[r2SCAN+U, of the electrons alone, at long wavelengths] forsterite (Mg2O4Si): birefringence = 0.032, refractive index = 1.651 [experimental value: size of the birefringence 0.035 (forsterite, at 589 nm, gamma minus alpha), refractive index 1.65 (orthorhombic, at 589 nm)]
[r2SCAN, of the electrons alone, at long wavelengths] scheelite-type GeHfO4: birefringence = 0.058, refractive index = 2.083
[r2SCANh, of the electrons alone, at long wavelengths] SrNb2O4 [Pbcm]: birefringence = 1.079, refractive index = 2.760
[r2SCANh, of the electrons alone, at long wavelengths] Mg3Se4Zn [Pmn2_1]: birefringence = 0.021, refractive index = 2.129
[PBE0, of the electrons alone, at long wavelengths] Dy2O3 [Ia-3]: birefringence = 0.000, refractive index = 1.892 [experimental value: refractive index 1.9757 (single crystal, at 589.3 nm, small-prism refractometry)]
[HSE06, on the structure from r2SCAN+U, of the electrons alone, at long wavelengths] MgO10V4 [P-1]: birefringence = 0.304, refractive index = 2.131
[HSEsol, of the electrons alone, at long wavelengths] MgS3Zn2 [Cmc2_1]: birefringence = 0.023, refractive index = 2.161
[HSE06, on the structure from r2SCAN+rVV10, of the electrons alone, at long wavelengths] Gd3InO6 [R-3]: birefringence = 0.026, refractive index = 1.939
[r2SCANh, of the electrons alone, at long wavelengths] Ba3Lu2O6 [I4/mmm]: birefringence = 0.052, refractive index = 1.935
[HSEsol, of the electrons alone, at long wavelengths] Cu3S2TaTe2 [Cmm2]: birefringence = 0.184, refractive index = 2.568
[HSE06, on the structure from r2SCAN+U, of the electrons alone, at long wavelengths] Cr2O7Y2 [I4_1/a]: birefringence = 0.005, refractive index = 2.427
[r2SCAN, of the electrons alone, at long wavelengths] Mg2CdS3 [Cmc21]: birefringence = 0.023, refractive index = 2.056